{"formula": "tetragonal Mg3SnTe4", "sg": "P4/mmm", "xc": "HSE06", "lowest optical phonon at the zone centre (negative if imaginary) [cm⁻¹]": 39.25}
{"formula": "trigonal GaAl3As3Sb", "sg": "P3m1", "case": "+2.4% biaxial strain in the (0001) plane, other dimensions held", "xc": "HSE06", "remark": "without LO-TO splitting", "top optical phonon [cm-1]": 363}
{"formula": "tetragonal SrBaSi", "sg": "P4_2/mmc", "xc": "PBEsol", "lowest optical phonon at the zone centre (negative if imaginary) [cm⁻¹]": 33.17}
{"formula": "cubic Zn2P", "sg": "Fm-3m", "xc": "LDA", "remark": "without LO-TO splitting", "top optical phonon [cm-1]": 186}
{"formula": "VMoP2", "sg": "Imm2", "xc": "HSE06", "density of states within about 0.2 eV of the Fermi level [states/eV per atom]": 0.403, "mean Fermi velocity [10⁵ m/s]": 4.747}
{"formula": "rhombohedral Sr2SbCl", "sg": "R-3m", "xc": "BEEF-vdW", "hole mass (harmonic mean over directions) [m_e]": 0.542, "shear modulus (Hill average) [GPa]": 11.44, "Young's modulus (Hill average) [GPa]": 29.21, "elastic constant C11 [GPa]": 44.64, "elastic constant C12 [GPa]": 17.91}
{"formula": "monoclinic CdV2Te4", "sg": "C2/m", "xc": "HSE06", "volume [Å³/atom]": 26}
{"formula": "NbWAsP", "sg": "Imm2", "xc": "LDA", "volume [Å³/atom]": 16}
{"formula": "orthorhombic ordered Mg0.25Zn0.75O", "sg": "Cmmm", "case": "-0.8% uniaxial strain along [100]", "xc": "r2SCAN", "computed band gap [eV]": 2.0, "observed": "Mg0.25Zn0.75O (alloy, wurtzite, P63mc): band gap = 3.8 eV (film, 300 K, optical absorption)"}
{"formula": "NiSnF6", "sg": "R-3", "case": "at 5 GPa", "xc": "HSEsol", "computed band gap [eV]": 5.2}
{"formula": "hexagonal Ni3CuSi2", "sg": "P6/mmm", "xc": "PBEsol", "lowest optical phonon at the zone centre (negative if imaginary) [cm⁻¹]": -35.95}
{"formula": "MgSnN2", "sg": "I-42d", "xc": "PBEsol", "elastic constant C33 [GPa]": 173.0, "elastic constant C44 [GPa]": 95.88, "Poisson's ratio (Hill average)": 0.301, "longitudinal speed of sound in a polycrystal [km/s]": 6.390, "transverse speed of sound in a polycrystal [km/s]": 3.411, "elastic Debye temperature [K]": 471.3}